Computed values

When Pd2NiAu(11-20) surface in R-3m, #166 (8.3 Å thick film) is calculated with SevenNet-0 (machine-learned potential), the surface energy is 1.32 J/m².
When a 2D slab of V2MnBr6 in C2/m, #12 (2L) is calculated with rVV10 (remark: not the ground state), the cleavage energy is 0.29 J/m².
We ran HSE12s on neutral V_Pt in Ti2Pt3Pd3 in P6_3/mmc, #194 (48-atom supercell) and found that its density of states within about 0.4 eV of the Fermi level is 0.204 states/eV per atom.
When the (001) surface of BaMgAg in Pnma (17.9 Å film) is calculated with DFT (r2SCAN) (remark: doubtful), the density of states within about 0.2 eV of the Fermi level is 0.722 states/eV per atom.
We ran rev-vdW-DF2 on VIr2Zn(110) surface in P4/mmm, #123 (5.9 Å thick film) and found that its work function is 5.21 eV.
When Ta2NbWC2(11-20) surface in P3m1, #156 (7.7 Å thick film) is calculated with hybrid DFT (HSE06), the density of states within about 0.2 eV of the Fermi level is 0.424 states/eV per atom.
When As_Pd in TiPd2 in I4/mmm, #139 (1/18 substitution) is calculated with HSE12, the density of states within about 0.4 eV of the Fermi level is 0.290 states/eV per atom.
We ran rVV10 on a sheet of Bi2Sb4S3Te6 in Cm (2 layers) (remark: doubtful) and found that its electron affinity is 4.89 eV.
When a sheet of TaGeTe4 in Cmc21 (1 layer) is calculated with MS-PBEl (remark: doubtful: it includes the strain energy of another functional's geometry), the energy of formation is -0.21 eV per atom.
We ran HISS on Y2RhSn(100) surface in P2_1/m, #11 (5.8 Å thick film) and found that its density of states within about 0.2 eV of the Fermi level is 0.584 states/eV per atom.
We ran DFT (r2SCAN) on Sn_In (4-fold site) in Sr2Pd2In3 in C2/m, #12 (1/12 substitution) and found that its lattice constant a is 11.16 Å, its lattice constant b is 4.496 Å, its lattice constant c is 7.905 Å, its mean distance from the doped site to its 4 nearest neighbours is 2.756 Å and its change in volume per atom is -0.222 %.
When Ru_Ir in V6IrAl in Pm-3, #200 (1/4 substitution) is calculated with DFT (r2SCAN), the substitution energy is 0.99 eV.
When Al_Ti in Ag2Cu2TiS4 in I-42m, #121 (1/4 substitution) is calculated with r2SCAN+D3(BJ), the substitution energy is 2.64 eV.
When SrMg6AlIn in P4mm, #99 is calculated with r2SCAN+SOC, the density of states within about 0.4 eV of the Fermi level is 0.375 states/eV per atom.
We ran DFT (r2SCAN) on BaScCuSe3 in Cmcm, #63 and found that its density is 5.523 g/cm³, its mean distance to the nearest neighbour is 2.616 Å, its lattice constant a is 4.066 Å, its lattice constant b is 13.92 Å, its lattice constant c is 10.26 Å and its mean distance from Se to its nearest neighbour is 2.433 Å.
We ran DFT (r2SCAN) on neutral Al_As (next to 4 Al) in ordered In0.2Al0.8P0.4As0.6 in I-4m2, #119 (30-atom supercell) and found that its mean outward shift of the defect site's first shell of neighbours is 0.110 Å and its largest shift of a host atom is 0.148 Å.
We ran PET-MAD-S 1.6 (machine-learned potential) on neutral H_i in Ba6PdN in C2/m, #12 (32-atom cell, chemical potentials of the pure elements) and found that its defect formation energy is -0.88 eV.
We ran DFT (r2SCAN) on Nb substituting for Al (site 3 of 5) in TiAl3 in I4/mmm (8.33% Nb) and found that its lattice constant a is 3.902 Å, its lattice constant c is 33.05 Å, its mean distance from the doped site to its 12 nearest neighbours is 2.822 Å and its change in volume per atom is 0.991 %.
We ran r2SCAN+rVV10 on Hf_Sc (12-fold site) in Sc4O in Pm-3m, #221 (1/32 substitution) and found that its substitution energy is -0.01 eV.
We ran DFT-PBEsol on Cs2SrPb2Se4 in C2/m, #12 and found that its calculated smallest direct gap is 1.111 eV.
When Sn_As in In3AsS3 in P1, #1 (1/4 substitution) is calculated with DFT-PBEsol (remark: doubtful), the net spin moment of the cell is 0.159 μB and the largest spin moment on one atom is 0.022 μB.
We ran hybrid DFT (HSE06) on neutral V_Ge (site 1 of 2) in LuGe2TaO8 in I-4, #82 (24-atom cell, chemical potentials of the pure elements) and found that its defect formation energy is 10.35 eV.
When the (001) surface of Co5Se8 in F-43m (4.8 Å film) is calculated with DFT (r2SCAN), the mean distance to the nearest neighbour is 2.218 Å, the distance between the film's outermost nuclei is 3.078 Å and the shortest distance between two atoms is 2.216 Å.
We ran DFT-PBEsol on SrNiAl2 in Cmcm and found that its volume is 20.2 Å³ per atom.
When Sr4Nb3SbO14 in Cm, #8 is calculated with DFT-PBEsol (remark: doubtful: the cell and its end members may not have kept one structure), the energy of mixing from Sr2Nb2O7 and Sr2Sb2O7 in the Cmc21 structure is -5.919 meV/atom.
We ran r2SCAN+rVV10 on CaZnAs(010) surface in C2/m, #12 (10.5 Å thick film) and found that its ionization potential is 3.52 eV.
When AgInS2 in Pna2_1, #33 is calculated with hybrid DFT (HSE06), the calculated smallest direct gap is 1.659 eV. When it is measured, the band gap is 1.98 eV (300 K, polarized electroreflectance).
When TiVO4(110) surface in Pmma, #51 (6.6 Å thick film) is calculated with MACE-MPA-0 (machine-learned potential), the surface energy is 0.95 J/m².
We ran r2SCAN+rVV10 on neutral Nb_Pt in NbCo2Pt in P4/mmm, #123 (32-atom cell, chemical potentials of the pure elements) and found that its defect formation energy is 1.93 eV.
We ran hybrid DFT (HSE06) on Ag2Al in Fmmm, #69 and found that its calculated band gap is 0.00 eV.
When Au5Cu4Ga2(001) surface in C2/m, #12 (9.6 Å thick film) is calculated with hybrid DFT (HSE06), the density of states within about 0.2 eV of the Fermi level is 0.278 states/eV per atom.
When ordered NbMo0.75W0.25B in Cm, #8 is calculated with PET-MAD-S 1.6 (machine-learned potential), the transverse speed of sound in a polycrystal is 4.062 km/s and the elastic Debye temperature is 570.5 K.